orthorhombic Mn2FeCo3Sb3 (Imm2) by DFT (r2SCAN) -> volume 16 Å^3/atom
W2CoB2 (Immm) by DFT (PBE) -> volume 10 Å^3/atom [experiment: volume = 10.26 Å³/atom (diffraction)]
Na2Fe2OS2 (I4/mmm) by r2SCAN+rVV10 -> volume 16 Å^3/atom
tetragonal NpPuO4 (P4/mmm) by DFT (r2SCAN) -> volume 13 Å^3/atom
orthorhombic B2P3 (Cmc21) by r2SCAN+rVV10 -> volume 13 Å^3/atom
tetragonal La2Cu2Ga (P4/mbm) by DFT (r2SCAN) -> volume 23 Å^3/atom
orthorhombic CoRhP (Pnma) by DFT (PBE) -> volume 12 Å^3/atom
WBPS2 (P-3m1) by r2SCAN+rVV10 -> volume 16 Å^3/atom
HfCo3B2 (P6/mmm) by DFT (r2SCAN) -> volume 10 Å^3/atom [experiment: volume = 10.27 Å³/atom (diffraction)]
rhombohedral Er2NiSb2 (R3m) by DFT (r2SCAN) -> volume 24 Å^3/atom
rhombohedral WF3 (R-3) by r2SCAN+U -> volume 15 Å^3/atom
monoclinic AuPO4 (C2/c) by DFT (r2SCAN) -> volume 14 Å^3/atom
tetragonal KTcN2 (P41212) by r2SCAN+rVV10 -> volume 17 Å^3/atom
Sc3Co2ZnIn3 (P-6) by DFT (r2SCAN) -> volume 18 Å^3/atom
Ba3CoFe2O9 (P63mc) by DFT (r2SCAN) -> volume 13 Å^3/atom
orthorhombic WReB8 (Pmmm) by DFT (r2SCAN) -> volume 8 Å^3/atom
Th3Mn2Co2Si4 (Immm) by DFT (r2SCAN) -> volume 19 Å^3/atom
orthorhombic BiCoO3 (Pcca) by DFT (r2SCAN) -> volume 14 Å^3/atom
monoclinic IrIBr2 (C2/m) by r2SCAN+rVV10 -> volume 28 Å^3/atom
tetragonal CrBrF2 (I41/amd) by r2SCAN+U -> volume 20 Å^3/atom
hexagonal CaThF6 (P-6m2) by r2SCAN0 -> volume 13 Å^3/atom
YCdGa (P63mc) by DFT (r2SCAN) -> volume 22 Å^3/atom
triclinic PtCOCl2 (P-1) by r2SCAN+D4 -> volume 22 Å^3/atom [experiment: PtCOCl2 (P42/m): volume = 22.04 Å³/atom (diffraction)]
rhombohedral Tl3NbO4 (R3m) by r2SCAN+rVV10 -> volume 20 Å^3/atom